Calculated properties

[r2SCAN+rVV10] ilmenite-type NiMnO3, -1% biaxial strain in the (0001) plane: net magnetization = 0.20 μ_B/atom [experiment: unstrained NiMnO3 (R-3): saturation moment per atom 0.088 μB (298 K, room temperature, not ground state)]
[DFT-HSE06] CrCs2F5 (space group #123): net magnetization = 0.00 μ_B/atom
[AM05] In2Co2LaB (space group #123): net magnetization = 0.25 μ_B/atom
[LDA (VWN)] CuCo2Nb (space group #123), on the lattice of NbRh2Cu: net magnetization = 0.00 μ_B/atom
[r2SCAN+rVV10] MoN2F4 (space group #2): net magnetization = 0.29 μ_B/atom
[LDA+U] NiCuBa2O4 (space group #12): net magnetization = 0.12 μ_B/atom
[DFT (LDA)] Co2RhTi3 (space group #123): net magnetization = 0.00 μ_B/atom
[PBEsol+SOC] NdCd2Mg (space group #225): net magnetization = 0.87 μ_B/atom
[SCAN+rVV10] MnCd2S3 (space group #186) (remark: not the ground state): net magnetization = 0.83 μ_B/atom
[BEEF-vdW] Ir7Ni (space group #225): net magnetization = 0.29 μ_B/atom
[DFT-r2SCAN] Co9Cu2Pd (space group Immm): net magnetization = 1.46 μ_B/atom
[AM05+U] Bi2FeBa3O9 (space group #164), at 1.5 GPa: net magnetization = 0.30 μ_B/atom
[DFT-PBEsol] VFeIrPt (space group Pmmm) (remark: doubtful): net magnetization = 0.40 μ_B/atom
[DFT (LDA)] InAg2PdCo (space group #156): net magnetization = 0.36 μ_B/atom
[DFT-r2SCAN] CrC4 (space group #128): net magnetization = 0.54 μ_B/atom
[PBEsol+SOC] CrRb2F5 (space group #123): net magnetization = 0.00 μ_B/atom
[DFT-HSE06] RuNbK2O6 (space group #123): net magnetization = 0.30 μ_B/atom
[revTPSS] VTiBr6 (space group #162): net magnetization = 0.00 μ_B/atom
[DFT-HSE06] NiMnF6 (space group #148): net magnetization = 0.62 μ_B/atom [experiment: saturation moment per atom 0.569 μB (LiSbF6 type, 4.2 K, magnetization vs 1/H)]
[LDA (VWN)] SnFeMn2 (space group #216): net magnetization = 1.90 μ_B/atom [experiment: SnFeMn2 (alloy, P63/mmc): saturation moment per atom 1.045 μB (5 K, neutron powder diffraction)]
[HSE12s] ErSeF (space group #129): net magnetization = 0.98 μ_B/atom
[r2SCAN-L] Co2Fe3Zr (space group #44): net magnetization = 1.61 μ_B/atom
[vdW-DF] GaAl3Co6Sr2 (space group #187): net magnetization = 0.33 μ_B/atom
[DFT-r2SCAN] NiCoTe2O2 (space group #99), +2.4% biaxial strain in the (001) plane, other dimensions held: net magnetization = 0.55 μ_B/atom
[optB88-vdW] Mn2CrSn (space group F-43m) (remark: doubtful): net magnetization = 0.75 μ_B/atom
[DFT-HSE06] ZrGd3O (space group #115), -4.5% uniaxial strain along [001]: net magnetization = 0.00 μ_B/atom
[DFT-PBEsol] AuNi4 (space group #166): net magnetization = 0.47 μ_B/atom
[DFT-r2SCAN] Al3Fe2Mn (space group #65): net magnetization = 1.12 μ_B/atom
[rSCAN] L12 Co3Ti (space group #221), -0.75% biaxial strain in the (001) plane (remark: doubtful): net magnetization = 0.69 μ_B/atom
[DFT-r2SCAN] MnSr2O2Cl2 (space group #139): net magnetization = 0.71 μ_B/atom
[AM05] MnCo2Pd (space group P4mm), at 3 GPa: net magnetization = 1.81 μ_B/atom
[PBEsol+SOC] Al3GaGd (space group #42): net magnetization = 1.37 μ_B/atom